DFT results

## trigonal CoPdCu (space group P-3m1)
EAM (force field) results
bulk modulus: 154 GPa

## 6H-ZnS, starting from P63mc structure 1
Stillinger-Weber (force field) results
bulk modulus: 80 GPa
lab value: ZnS (4-coordinated): bulk modulus 75 GPa

## MnB2ZrO6 (space group R-3)
MACE-MPA-0 (machine-learned potential) results
bulk modulus: 139 GPa

## cubic ZrN
PET-OMAD-S (machine-learned potential) results
bulk modulus: 240 GPa
lab value: bulk modulus 249 GPa (cubic rocksalt)

## hexagonal Y₄P₂O₃ (space group P-6m2)
MACE-MPA-0 (machine-learned potential) results
bulk modulus: 105 GPa

## TeGeO4 (space group Cmmm)
PBEsol results
bulk modulus: 186 GPa

## Ni (space group Fm-3m), started as Fmmm
r2SCAN results
bulk modulus: 226 GPa
lab value: bulk modulus 177 GPa (polycrystal, 293 K, soft)

## orthorhombic LiMgAs (space group Pnma)
PBEsol results
bulk modulus: 47 GPa

## monoclinic LaY₃O₆ (space group Pm)
PBE results
bulk modulus: 126 GPa

## PbSiGe2 (space group P-4m2)
PET-OMAD-S (machine-learned potential) results
bulk modulus: 54 GPa

## cubic Co (space group Fm-3m)
PET-OMat-S (machine-learned potential) results
bulk modulus: 169 GPa
lab value: bulk modulus 182 GPa (300 K)

## rhombohedral Pb₂SeTe (space group R-3m)
PBE results
bulk modulus: 43 GPa

## orthorhombic Ir₂PtNiSi₄ (space group Amm2)
PET-OMat-S (machine-learned potential) results
bulk modulus: 200 GPa

## Ti2W2CoCu3 (space group I4mm)
MACE-MPA-0 (machine-learned potential) results
bulk modulus: 192 GPa

## rhombohedral Sc₂GaAlO₆ (space group R3)
PBEsol results
bulk modulus: 205 GPa

## HgSe (space group F-43m), on the lattice of HgS
PBEsol results
bulk modulus: 94 GPa
lab value: HgSe (zinc blende, F-43m): bulk modulus 51.6 GPa (high-pressure elastic constant measurement)